Simulation summary

| formula | symmetry | case | experiment | theory | remark | volume per atom [Å³/atom] |
|---|---|---|---|---|---|---|
| ordered Zr0.5Ti0.5NI | #25 | ε_[100] = -1.6%, uniaxial | - | optB88-vdW | - | 23 |
| Zn2TiGeO6 | R3 | - | - | DFT (PBEsol) | - | 10 |
| MoCoB | #62 | (010)-plane biaxial strain: +1% | unstrained MoCoB (Pnma): volume = 10.26 Å³/atom (diffraction) | PET-MAD-S 1.6 (machine-learned potential) | - | 10 |
| WPt | #123 | ε_[110] = -4.5%, uniaxial | - | EAM (force field) | - | 17 |
| perovskite LuCrO3 | - | (001)-plane biaxial strain: +2% | - | PET-OMat-S (machine-learned potential) | not the ground state | 11 |
| cubic CsPbCl3 | Pm-3m | - | volume = 35.22 Å³/atom (diffraction) | DFT (PBEsol) | - | 35 |
| ZrSn3S3Se5 | #6 | - | - | PET-OMat-S+D3(BJ) (machine-learned potential) | - | 24 |
| SnGe2S3 | #8 | - | - | DFT (PBE) | doubtful: it relaxed to a cell whose proportions differ from the given one's by over 8% | 22 |
| Cs2FI | #127 | - | - | vdW-DF-C09 | - | 37 |
| Fe2CoNi | #123 | - | - | EAM (force field) | - | 11 |
| Hf5CN4 | #87 | - | - | PET-OMat-S (machine-learned potential) | - | 12 |
| HfPbO4 | #115 | - | - | MACE-MPA-0 (machine-learned potential) | - | 12 |
| GeSSe | #156 | (0001)-plane biaxial strain: -2.4% | - | PBE+D3(BJ) | - | 20 |
| PbLaScO4 | #107 | - | - | DFT (PBEsol) | - | 14 |
| ordered In0.75Ga0.25Te | #97 | (001)-plane biaxial strain: +1.5% | - | PET-MAD-S 1.6 (machine-learned potential) | - | 33 |
| ordered Na0.5Li0.5BO2 | #82 | - | - | PBE+D3(BJ) | doubtful: the cell isn't fully relaxed | 8 |